Simulation summary

AgZnF3 (P4/mmm) was studied in r2SCAN+U, where its ΔH_f equals -1.97 eV atom⁻¹.

Within r2SCAN+U, gamma-MnO(OH) (P2_1/c) is found to have a calculated VBM–CBM gap of 1.77 eV.

CaBeB (P6_3/mmc) was studied in r²SCAN, where its bulk modulus equals 78 GPa.

Within r2SCAN+U+rVV10, Na2CrCl4 (C2/c) is found to have a volume of 24.5 Å³ per atom. As measured, Na2CrCl4 (P21/c) has a volume of 22.69 Å³/atom (diffraction).

Within HSE, defect chalcopyrite HgAl2S4 is found to have a calculated smallest direct gap of 3.23 eV.

AgSiF6 (P2_1) was studied in r²SCAN, where its volume equals 16.1 Å³ per atom.

Na3TiSb2 (Ibam) was studied in r²SCAN, where its volume equals 28.9 Å³ per atom.

NaCuPdBr6 (R3) was studied in r2SCAN+rVV10, where its net magnetization equals 0.00 μ_B/atom.

Within r2SCAN+rVV10, at 0 K, by one route, In(OH)3 (Cc) is found to have a spontaneous electric polarisation (P_s) of 47.5 μC/cm2.

Ti5OsAs2 (I4/mcm) was studied in GGA-PBE, where its ρ_calc equals 7.43 g/cm3, its energy relative to the most stable decomposition products equals 145 meV atom⁻¹, its cohesive energy (E_coh) equals 5.76 eV atom⁻¹ and its total density of states (TDOS) at E_F equals 1.26 per eV per atom.

Within GGA-PBE, Ca2MnOsO6 (P21/c) is found to have a maximum atomic magnetic moment μ_max of 2.75 μB, a magnetic polarization J of 0.10 T and an abs(P(E_F)) of 99 %.

Within r2SCAN+rVV10, K2TlAg3S3 (Cmcm) is found to have a volume of 25.6 Å³ per atom.

Within r2SCAN+U+rVV10, TlFeCl3F (Amm2) is found to have a ΔH_f of -1.41 eV atom⁻¹.

Within r²SCAN, ordered Na2Se0.75S0.25 (R-3m) is found to have a volume of 25.2 Å³ per atom.

Within r2SCAN+U, Cs2CaCrF6 (P4/mmm) is found to have a ρ_calc of 4.56 g/cm3 and an energy relative to the most stable decomposition products of 53 meV atom⁻¹.

Within r²SCAN, MgMo3S4 (P-1) is found to have a ΔH_f of -0.98 eV atom⁻¹.

Within r²SCAN, Fe2S3 (R-3c) is found to have a ρ_calc of 4.07 g/cm3, an energy relative to the most stable decomposition products of 67 meV atom⁻¹ and a cohesive energy (E_coh) of 4.11 eV atom⁻¹. In the lab, Fe2S3 (phase not stated) shows a density of 4.3 g/cm³ (given as specific gravity).

Within r2SCAN+D4, ScSbSe3 (R3m) is found to have a ΔH_f of -1.09 eV atom⁻¹.

HgIBr (Pnma) was studied in r2SCAN+D4, where its volume equals 36.5 Å³ per atom.

Within r2SCAN+rVV10, CsAu3Tl2P2 (R-3m) is found to have a ρ_calc of 9.43 g/cm3 and a cohesive energy (E_coh) of 3.23 eV atom⁻¹.

Within GGA-PBE, tetragonal Heusler Rh2FeSn is found to have a maximum atomic magnetic moment μ_max of 3.16 μB, a magnetic polarization J of 0.75 T, an abs(P(E_F)) of 49 % and an energy of the lowest non-ferromagnetic order relative to the ferromagnetic state of 59 meV per magnetic atom. In the lab, it shows a saturation moment per atom of 0.925 μB.

Within HSE, ZnCl2 (R-3m) is found to have a calculated VBM–CBM gap of 5.82 eV.

Within GGA-PBE, wurtzite-stannite Cu2ZnSiSe4 is found to have a volume of 21.8 Å³ per atom.

Within r²SCAN, V9Ir3Si4 (P-4m2) is found to have a maximum atomic magnetic moment μ_max of 0.53 μB, a magnetic polarization J of 0.00 T, an abs(P(E_F)) of 0.0 % and an energy of the lowest non-ferromagnetic order relative to the ferromagnetic state of -7.7 meV per magnetic atom.

Within HSE, NdHO (P-62m) (remark: 4f levels left out) is found to have a calculated VBM–CBM gap of 4.16 eV.

Within GGA-PBE, ScCo3Be2 (P6/mmm) is found to have a maximum atomic magnetic moment μ_max of 0.88 μB, a magnetic polarization J of 0.38 T, an abs(P(E_F)) of 64 % and an energy of the lowest non-ferromagnetic order relative to the ferromagnetic state of 8 meV per magnetic atom.

Si4BiAs5 (Cm) was studied in r2SCAN+rVV10, where its G-modulus equals 15 GPa and its Young's modulus equals 39 GPa.

BaPa2O6 (P-3m1) was studied in DD-r2SCANH with spin-orbit coupling, where its calculated VBM–CBM gap equals 5.33 eV.

Within HSE, HfTiBi (I4/mmm) is found to have a calculated VBM–CBM gap of 0.00 eV.

ZrCl (P-3m1) was studied in isotropic Eliashberg theory in PBEsol, where its isotropic Eliashberg T_c equals 9.3 K.

Within r²SCAN, 1T-VS2 (P-3m1) is found to have a ΔH_f of -1.02 eV atom⁻¹.

BaTiTeO6 (P312) was studied in GGA-PBE, where its volume equals 15.6 Å³ per atom.